Computed values

| Crystal | Symmetry | Theory | Spin magnetization [T] | observed |
|---|---|---|---|---|
| Ga$_{3}$VTi$_{5}$ | No. 193 | r2SCAN with spin–orbit coupling | 0.13 | - |
| Cr2Pt6B | Fm-3m | r2SCAN with spin–orbit coupling | 0.66 | - |
| Co$_{5}$Sc | No. 216 | r2SCAN with spin–orbit coupling | 1.26 | - |
| L12 Ni3Pd | Pm-3m | r2SCAN with spin–orbit coupling | 0.68 | Ni0.75Pd0.25 (alloy, Fm-3m): saturation moment per atom 0.59 μB |
| Co$_{3}$TeO$_{8}$ | No. 166 | r2SCAN with spin–orbit coupling | 0.09 | - |
| Co$_{6}$Zr$_{3}$Si$_{2}$ | No. 229 | r2SCAN with spin–orbit coupling | 0.37 | - |
| full-Heusler GaFeCo$_{2}$ | - | r2SCAN with spin–orbit coupling | 1.31 | saturation moment per atom 1.29 μB (at 4.2 or 5 K) |
| RuCo$_{4}$Nb | No. 216 | r2SCAN with spin–orbit coupling | 1.18 | - |
| Co$_{7}$W | No. 225 | r2SCAN with spin–orbit coupling | 1.15 | - |
| Ga$_{4}$Co$_{5}$Fe | No. 123 | r2SCAN with spin–orbit coupling | 0.50 | - |
| SnNiCoMg | No. 216 | r2SCAN with spin–orbit coupling | 0.29 | - |
| AgFe$_{4}$Ta | No. 216 | r2SCAN with spin–orbit coupling | 1.23 | - |
| Fe$_{5}$Mo | No. 216 | r2SCAN with spin–orbit coupling | 1.78 | - |
| Pt$_{3}$Co | No. 221 | r2SCAN with spin–orbit coupling | 0.59 | saturation magnetisation 0.377 T |
| Cr$_{5}$ZnSe$_{8}$ | No. 216 | r2SCAN with spin–orbit coupling | 0.63 | - |
| Ga$_{2}$Co$_{3}$Fe | No. 123 | r2SCAN with spin–orbit coupling | 0.85 | - |
| GaRhNiFe | No. 216 | r2SCAN with spin–orbit coupling | 0.94 | - |
| Mn2Pd6B | Fm-3m | r2SCAN with spin–orbit coupling | 0.85 | - |
| YFe4Al8 | I4/mmm | r2SCAN with spin–orbit coupling | 0.43 | - |
| CsGd(SO4)2 | P-3 | r2SCAN with spin–orbit coupling | 0.37 | - |
| W6Co6C | Fd-3m | r2SCAN with spin–orbit coupling | 0.70 | - |
| Mn$_{4}$VTi$_{5}$ | No. 123 | r2SCAN with spin–orbit coupling | 0.19 | - |
| ZnIrRhFe | No. 216 | r2SCAN with spin–orbit coupling | 0.94 | - |
| HfCo4Cu | F-43m | r2SCAN with spin–orbit coupling | 0.89 | - |